{"compound": "rocksalt-structured GaN with substitutional Er at a cation fraction of 25%", "system": "zero pressure, one Ga36Er12N48 SQS", "method": "PBEsol", "remark": "not checked against measurements", "unit-cell parameter a [Å]": 4.438}
{"compound": "Ca-Zr codoped zincblende Al0.75Sc0.25N with 4.17% and 4.17% of the cations replaced, respectively", "system": "zero pressure, one Al32Sc12Zr2Ca2N48 SQS", "method": "LDA", "remark": "not checked against measurements", "unit-cell parameter a [Å]": 4.515}
{"compound": "rocksalt-phase GaN, O on 12.5% of anion sites, compensating cation vacancies on 4.17% of cation sites", "system": "no applied stress or strain, modeled with a Ga46N42O6 cell", "method": "r2SCAN", "remark": "not checked against measurements", "unit-cell parameter a [Å]": 4.228}
{"compound": "cubic Na3AgIn2", "space_group": "Fd-3m", "method": "r2SCAN", "a-axis lattice constant [Å]": 13.662, "lab value": "a = 13.714 Å (diffraction)"}
{"compound": "random zinc-blende Zn0.833Mg0.167Se alloy", "method": "r2SCAN", "a-axis lattice parameter [Å]": 5.714, "⟨r_Mg-Se⟩, mean bond length [Å]": 2.550, "⟨r_Se-Zn⟩, mean bond length [Å]": 2.460}
{"compound": "cubic ScRh3", "space_group": "Pm-3m", "method": "r2SCAN", "a-axis lattice constant [Å]": 3.897, "lab value": "a = 3.909 Å (diffraction)"}
{"compound": "TiO2:Zn (rutile, 1 Zn_Ti + 1 V_O in 16 f.u.)", "system": "lowest-energy arrangement identified, zero stress, space group Cm (No. 8), axes of the ideal rutile cell with a ≤ b", "method": "r²SCAN+rVV10", "remark": "not checked against measurements", "cell parameter a [Å]": 4.595, "b-axis length [Å]": 4.595, "cell parameter along the c axis [Å]": 2.959, "cell volume divided by the number of formula units [Å^3]": 31.23, "max(abs(α − 90°), abs(β − 90°), abs(γ − 90°)) [deg]": 0.9}
{"compound": "wurtzite GaN with Sr on 12.5% of the cation sites and Ti on 12.5% of the cation sites", "system": "stress-free, one quasi-random Ga36Sr6Ti6N48 cell", "method": "LDA", "remark": "not checked against measurements", "unit-cell parameter a [Å]": 3.266, "unit-cell edge c [Å]": 5.227}
{"compound": "wurtzite Al0.75Sc0.25N with Mg on 2.08% of the cation sites and Si on 2.08% of the cation sites", "system": "stress-free, one quasi-random Al34Sc12SiMgN48 cell", "method": "r²SCAN+rVV10", "remark": "not checked against measurements", "unit-cell parameter a [Å]": 3.219, "unit-cell edge c [Å]": 5.008}
{"compound": "polar orthorhombic (Pca21) HfO2 with Ti on 6.25% of the cation sites", "system": "(111) thin film under +1% biaxial strain, one quasirandom Hf30Ti2O64 supercell", "method": "PBEsol", "remark": "not checked against measurements", "unit-cell parameter a [Å]": 5.249, "b-axis lattice constant [Å]": 5.016, "unit-cell edge c [Å]": 5.040}
{"compound": "TiO2:Al (rutile, 2 Al_Ti + 1 V_O in 8 f.u.)", "system": "lowest-energy configuration found, (101) film under -1% biaxial strain, space group P1, ideal rutile axes", "method": "LDA", "remark": "not checked against measurements", "cell parameter a [Å]": 4.482, "b-axis length [Å]": 4.459, "cell parameter along the c axis [Å]": 2.935, "cell volume divided by the number of formula units [Å^3]": 29.31, "max(abs(α − 90°), abs(β − 90°), abs(γ − 90°)) [deg]": 1.7}
{"compound": "(Mg, H) co-doped anatase TiO2 (1 Mg_Ti + 2 H_i in 8 f.u.)", "system": "minimum-energy configuration among those examined, symmetry P1, at zero applied stress, ideal anatase axes ordered a ≤ b", "method": "PBEsol", "remark": "not checked against measurements", "cell parameter a [Å]": 3.757, "b-axis length [Å]": 3.757, "cell parameter along the c axis [Å]": 9.685, "cell volume divided by the number of formula units [Å^3]": 34.17, "max(abs(α − 90°), abs(β − 90°), abs(γ − 90°)) [deg]": 0.3}